Simulation summary

monoclinic Cd₃Zn₂Te₃Se₂ (space group Cm) by vdW-DF-cx+U → mean electron mass 0.06 electron masses
tetragonal RuAl₂ (space group I4/mmm), (001) surface plane, 16.8 Å thick layer by r²SCAN → calculated band gap 0.0 eV [measured: bulk RuAl2 (Fddd): band gap 0.3 eV (polycrystal, 95% dense, Arrhenius fit of resistivity above 500 K)]
Ba3SrCa2 (space group P4/mmm), (110) surface, 6.6 Å film by WC → calculated band gap 0.0 eV
trigonal InGeTe₃ (space group P3̄1m), atomically thin sheet, number of layers: 4 by PBEsol+D3(BJ) → ionization potential 5.2 eV
orthorhombic MgHg₂SSe₂ (space group Cmc2₁), (100) surface plane, 12.7 Å thick layer by PET-OMAD-S (machine-learned potential) → surface energy 0.2 J/m²
CaVB4 (space group P6/mmm) by PBEsol → lowest optical phonon at the zone centre (negative if imaginary) 225.8 cm⁻¹
orthorhombic InGaNSb (space group Pmn2₁), (100) surface plane, 5.7 Å thick layer by GAM → calculated band gap 0.6 eV
hexagonal LaB₄C₄ (space group P6̄m2) by MACE-MPA-0 (machine-learned potential) → volume 13 Å³ per atom
HgSbP (space group P3m1) by PBEsol → density of states within about 0.4 eV of the Fermi level 0.320 states/eV per atom
CsBr3 (space group R-3m), (11-20) surface, 6.4 Å film by PBEsol → electron affinity 4.5 eV
orthorhombic CsRbAuP (space group Ama2), neutral Cs self-interstitial, 32-atom supercell, elemental reference states by r²SCAN (remark: doubtful) → defect formation energy 2.1 eV
tetragonal Sr₂Pd₄AuGa₃ (space group P4̄m2), Zn atom occupying a Ga lattice site (5-fold site), 6.67% Zn substitution by r2SCAN+SOC → density of states within about 0.4 eV of the Fermi level 0.419 states/eV per atom
monoclinic Mg₃ZnAl (space group C2/m), (110) surface plane, 4.2 Å thick layer by HISS (remark: doubtful: it includes the strain energy of another functional's geometry) → surface energy 0.7 J/m²
rock salt tantalum(IV) carbide by r²SCAN → volume 11 Å³ per atom [measured: volume 11.04 Å³/atom (diffraction)]
orthorhombic iron diantimonide (space group Pnnm), (010) surface plane, 6.4 Å thick layer by PBEsol → density of states within about 0.2 eV of the Fermi level 0.846 states/eV per atom, spin polarisation near the Fermi level -37.23 %, largest spin moment on one atom 1.621 μB
orthorhombic ScInGaAl₂N₅ (space group C222₁) by r2SCAN+rVV10 (remark: doubtful: it includes the strain energy of another functional's geometry) → energy of mixing from In2GaAl2N5 and Sc2GaAl2N5 in the I-4m2 structure -8.994 meV/atom